Computed values

Cu4Sm3Ge4 [Immm, No. 71] by r²SCAN => D_calc 8.27 g/cm3, formation energy with respect to competing phases -2 meV atom⁻¹, density of states at the Fermi energy 0.20 per eV per atom
Ca2AsO3N [Pnma] by r²SCAN => D_calc 3.80 g/cm3, formation energy with respect to competing phases 128 meV atom⁻¹, atomization energy per atom 4.98 eV/atom
HgSnSbAs [Cc] by r2SCAN+rVV10 => bulk modulus K 51 GPa
Sr2CuTeO6 [I4/m], ion: O, by: vacancy, directions: 1 by a learned potential (on structures that it relaxed and DFT didn't) => ML-potential V_O hopping barrier E_mig for the easiest percolating pathway 1.50 eV
CrAgSe2(10-14) [R3m, No. 160] by r²SCAN (remark: may be polar) => E_surf 0.48 J/m^2
InMg2AgSe4 [Pmn21, No. 31] by an optimally tuned hybrid (PBE-based) => optimally tuned short-range exact-exchange fraction 35.3 %, spatial spread of the Wannier orbital on which the hybrid functional is tuned 2.45 Å²
Cu5S4 [P3m1] by r²SCAN => net magnetization 0.00 μB/atom
Al16GeSi7Se8 [I-4, No. 82] by r2SCANh => calculated energy gap 1.91 eV
Mg2Sr2P3 [C2/m, No. 12] by r2SCAN+rVV10 => bulk modulus K 56 GPa
CuC6O4N6H4 [C2/m], (40-1) surface by r2SCAN+rVV10 => E_surf 0.22 J/m^2
Sr6YInB6O18 [R-3, No. 148] by HSE => calculated energy gap 5.99 eV
Ta2Nb3C4 [C2/m], dilute Ni solute by GGA-PBEsol => solution energy of Ni 1.69 eV, solution energy of Ni at the solubility limit 2.04 eV, Ni-induced volume change per dopant atom 7.3 Å³
Nb4GaC2 [P63/mmc] by r²SCAN => net magnetization 0.00 μB/atom
BiCaO3 [P21/c, No. 14] by derived from a search for surface states (r2SCAN) (remark: may differ on a face or cut of like energy; the crystal distorts in a learned potential) => fraction of the bulk semilocal band gap retained at the surface 100 %
TcTa3Lu12O28 [C2, No. 5] by r²SCAN => formation energy -3.54 eV/atom
Sr15Ni16TaO48 [P1] by r2SCAN+U => bulk modulus K 85 GPa
rhombohedral Bi2Te3 by r²SCAN => bulk modulus K 20 GPa [measured: bulk modulus = 37.4 GPa (at room temperature)]
β-Si3N4 [P63/m, No. 176], C dopant on a N site by the study of a defect (r2SCAN, along one configuration coordinate) => defect Huang-Rhys factor S 8.9, acceptor-related photoluminescence bandwidth (room temperature) 0.663 eV
GeSi2O6 [C2/c, No. 15] by HSE => calculated minimum vertical gap between the valence and conduction bands 6.76 eV, D_calc 2.79 g/cm3, formation energy with respect to competing phases 21 meV atom⁻¹
Cs2Te3 [Cmc21, No. 36] by HSE => calculated energy gap 1.20 eV
BiSbTeSe2 [R3m, No. 160] by HSE => calculated energy gap 0.58 eV [measured: BiSbTeSe2 (alloy, R-3m): band gap = 0.16 eV (300 K, onset of infrared transmittance)]
Zn2NiTeO6 [C2/c] by r2SCAN+U => atomic volume 10.8 Å3/atom
Ba2AgScO4 [P4/mmm], gap: HSE06 by the Bethe-Salpeter equation (on r2SCAN's bands, from HSE06's gap) => first bright exciton energy (based on the HSE06 gap) 2.79 eV
Ba2Ti11O24 [P1], neutral O vacancy by r²SCAN => net magnetic moment of the vacancy supercell relative to the pristine supercell 2 μB
TiPbO4 [Cmmm, No. 65] by HSE => formation energy -1.92 eV/atom
LaTlP2S6 [P21/c, No. 14] by r2SCAN+U ΔSCF, scaled to measurement => estimated lowest 4f→5d absorption energy of Ce³⁺ 3.38 eV
BiGe3Te6 [P21/m], (20-3) surface by r2SCAN+rVV10 => E_surf 0.24 J/m^2
Pd2Si [P-62m] by r²SCAN => atomic volume 14.1 Å3/atom [measured: volume = 13.94 Å³/atom (diffraction)]
MgSnAsP [I212121] by r2SCAN+rVV10 => D_calc 3.97 g/cm3, formation energy with respect to competing phases 3 meV atom⁻¹, atomization energy per atom 3.37 eV/atom
MoDyB4 [Pbam, No. 55] by r2SCAN+rVV10 => D_calc 7.96 g/cm3, formation energy with respect to competing phases -43 meV atom⁻¹
Mo4VSi3(110) [I4/mcm, No. 140], another termination by r²SCAN => E_surf 2.46 J/m^2
alpha-YSF [P4/nmm, No. 129] by r²SCAN => atomic volume 16.2 Å3/atom [measured: YSF (P63/mmc): volume = 19.88 Å³/atom (diffraction)]